- 15R-ZnS (space group No. 160), (11-20) surface plane, film thickness 3.8 Å: PET-OMAD-S (machine-learned potential) surface energy 0.41 J/m2
- TaNbO<sub>5</sub> (space group No. 31), N on the O site (next to 2 Nb and 1 Ta), 1 in every 20 substituted: PW91 (remark: doubtful: it includes the strain energy of another functional's geometry) substitution energy 4.27 eV
- PbTe (space group No. 194), (010) surface plane, film thickness 11.6 Å: r2SCAN meta-GGA ionization potential 4.85 eV [measured: PbTe (Fm-3m): ionisation energy = 5 eV (photoemission threshold)]
- Ge3HfSi2N8 (space group C2): HSE06@PBE theoretical band gap 3.32 eV
- fluorite CdF2 (space group Fm-3m): DFT-LDA volume 12.3 Å³/atom [measured: volume = 13.03 Å³/atom (diffraction)]
- Sr<sub>2</sub>PtAgAs<sub>2</sub> (space group No. 187), (11-20) surface plane, film thickness 4.3 Å: DFT (PBEsol) surface energy 0.87 J/m2
- HfThSi<sub>2</sub>O<sub>8</sub> (space group No. 119): MACE-MPA-0 (machine-learned potential) formation energy -3.40 eV/atom
- Li<sub>2</sub>TaNbO<sub>6</sub> (space group No. 146), Mg on the Li site (site 2 of 2), 1 in every 8 substituted: DFT (PBEsol) lattice constant a 5.153 Å, lattice constant c 13.82 Å, mean distance from the doped site to its 6 nearest neighbours 2.112 Å, change in volume per atom 1.002 %
- TiMoN (space group No. 157), neutral Mo self-interstitial, 27-atom supercell: DFT (PBE) density of states within about 0.4 eV of the Fermi level 0.552 states/eV per atom
- h-MgO (space group No. 194), (10-10) surface plane, film thickness 18.1 Å: HSE06@PBE electron affinity 1.83 eV [measured: MgO (Fm-3m): electron affinity = 1.2 eV]
- Sn<sub>3</sub>Si<sub>5</sub>Ge<sub>8</sub> (space group No. 25), Ga on the Si site (site 3 of 4), 1 in every 10 substituted: DFT (PBE) lattice constant a 4.125 Å, lattice constant b 8.191 Å, lattice constant c 11.77 Å, mean distance from the doped site to its 4 nearest neighbours 2.496 Å, change in volume per atom 0.353 %
- In<sub>3</sub>Ga<sub>3</sub>As<sub>2</sub>PSb<sub>3</sub> (space group No. 6): DFT (PBEsol) formation energy -0.14 eV/atom
- MnNiCl<sub>2</sub>Br<sub>2</sub> (space group No. 12), 2D sheet, 1 monolayer: r2SCAN+rVV10 (remark: doubtful: it includes the strain energy of another functional's geometry) formation energy -1.21 eV/atom
- Pb<sub>3</sub>Sn<sub>2</sub>S<sub>5</sub> (space group No. 12), (010) surface plane, film thickness 8.8 Å: r2SCAN meta-GGA electron affinity 3.35 eV
- CuPt-ordered InAlP<sub>2</sub> (space group No. 160), (11-20) surface plane, film thickness 8.0 Å: AM05 (remark: doubtful: it includes the strain energy of another functional's geometry) surface energy 0.74 J/m2
- Ag<sub>2</sub>CuSn (space group No. 11), (010) surface plane, film thickness 9.1 Å: optB86b-vdW work function 4.62 eV